| Crystal | Symmetry | System | Functional | Remark | Result | expt. |
|---|---|---|---|---|---|---|
| δ′-niobium(III) nitride | P63/mmc | -0.5% (11-20) biaxial strain | mBEEF | - | mean atomic volume 10.4 Å³/atom | unstrained NbN (P63/mmc): volume 10.55 Å³/atom (diffraction) |
| intermetallic AgNi2Ga | P4/mmm | in the PdNi2Ga lattice | TM | - | calculated band gap 0.00 eV | - |
| silver aluminum bismuth telluride (AgAl3Bi2Te2) | P-4m2 | - | DSH | - | calculated band gap 0.77 eV | - |
| intermetallic HfTiMo2 | P4/mmm | - | DFT-r2SCAN | - | product of resistivity and electron mean free path in the ab plane 4.913 10⁻¹⁶ Ω m²; ρλ product along [001] 5.115 10⁻¹⁶ Ω m² | - |
| Na2AlGaS4 | I-4 | - | PET-OMAD-S (machine-learned potential) | - | K0 35 GPa | - |
| CdYAuGa | F-43m | - | DFT-PBEsol | - | enthalpy of formation -0.56 eV atom⁻¹ | - |
| ZrMoTiTe6 | R3 | - | PBEsol+SOC | - | total magnetic moment per atom 0.13 μ_B/atom | - |
| manganese hafnium oxide (MnHfO3) | R-3 | - | mBEEF | - | electron effective mass 2.17 mₑ | - |
| AgCuPS4 | I-4 | -4.5% (001) biaxial strain | DFT-r2SCAN | - | strain component in the direction normal to (001) 7.426 % | - |
| intermetallic NbMo2Ir | Ama2 | - | vdW-DF-cx | - | average DOS within approximately ±0.2 eV of the Fermi level 1.072 states/eV per atom | - |
| AsGaIn3P3 | Pm | -1.5% (001) biaxial strain | DFT-HSE06 | - | mean atomic volume 24.4 Å³/atom | - |
| strontium magnesium thallium chloride (SrMgTl2Cl6) | R-3 | - | DFT-r2SCAN | - | a 7.550 Å; c lattice constant 17.54 Å; D_calc 4.220 g/cc; average nearest-neighbour interatomic distance 2.690 Å | - |
| intermetallic W3Ti | Pmm2 | - | SevenNet-0 (machine-learned potential) | - | enthalpy of formation -0.23 eV atom⁻¹ | - |
| intermetallic Sc6Zn2HgAl3 | Cmmm | - | DFT-HSE06 | - | calculated band gap 0.00 eV | - |
| orthorhombic copper germanium selenide | - | - | DFT-r2SCAN | - | mean atomic volume 21.6 Å³/atom | Cu2GeSe3 (Cc): volume 21.48 Å³/atom (293 K, diffraction) |
| intermetallic Ta3Mo5 | Im-3m | - | PET-OMat-S (machine-learned potential) | without LO-TO splitting | ω_max(Γ) 238 cm⁻¹ | - |
| intermetallic BaIr | R-3m | - | DFT (LDA) | - | enthalpy of formation -0.13 eV atom⁻¹ | - |
| Be3Mg3S5Te | P3m1 | - | DFT-PBEsol | - | mean atomic volume 19.6 Å³/atom | - |
| intermetallic ScRhNiCu | F-43m | - | DFT-PBEsol | - | wavenumber of the lowest-lying optical phonon at the Brillouin zone centre (negative if imaginary) 144.9 cm⁻¹ | - |
| intermetallic Nb3Mo2Ru | P4/mmm | - | PBEsol+DMFT | - | largest local d moment surviving at long times in the paramagnet 0.081 μ_B; largest instantaneous d-electron local moment 1.734 μ_B; mass enhancement m*/m 1.117 | - |
| BeNaAgSiSe4 | I-4 | -2.4% uniaxial strain along [110] | RS-DDH | - | calculated direct gap Eg,dir 2.897 eV | - |
| intermetallic Sc2Co3PtAg2 | Fmmm | - | DFT-r2SCAN | - | mean Co–neighbor distance (12 nearest neighbors) 2.774 Å | - |
| HfPtS3Se | Cm | - | r2SCAN+rVV10 | - | electron effective mass 0.45 mₑ | - |
| Ga5P4Sb | I-4 | - | BEEF-vdW | doubtful: it includes the strain energy of another functional's geometry | enthalpy of formation -0.34 eV atom⁻¹ | - |
| intermetallic ZrAuZn | P63/mmc | - | DFT-r2SCAN | - | mean atomic volume 17.5 Å³/atom | - |
| copper gallium germanide (CuGaGe) | F-43m | - | vdW-DF3-opt2 | - | mean atomic volume 16.5 Å³/atom | - |
| BiCa2Rb2Sb | P4mm | -3% strain applied along the [100] axis | DFT-r2SCAN | - | εs 10.4 | - |
| cobalt gallium germanide (Co2GaGe) | Fm-3m | (001)-plane biaxial strain: +4.5%, cell clamped out of plane | DFT-r2SCAN | - | total magnetic moment per atom 0.39 μ_B/atom | - |
| AuSnSb | P3m1 | at 6 GPa | DFT-HSE06 | - | calculated band gap 0.00 eV | - |
| AsBiLi6 | P-6m2 | - | HSE12s | - | calculated direct gap Eg,dir 1.618 eV; directionally averaged hole effective mass (harmonic mean) 0.317 mₑ | - |
| Al4AsB2N4P | Cm | - | DFT-PBEsol | - | directionally averaged hole effective mass (harmonic mean) 0.394 mₑ; arithmetic mean of the Voigt and Reuss shear moduli 98.68 GPa; Young's modulus E in the Hill approximation 249.2 GPa; ν_VRH 0.263; HV (empirical estimate) 14.90 GPa | - |
| Ba4Cu2AsP | P2/m | - | DFT-r2SCAN | - | mean atomic volume 37.6 Å³/atom | - |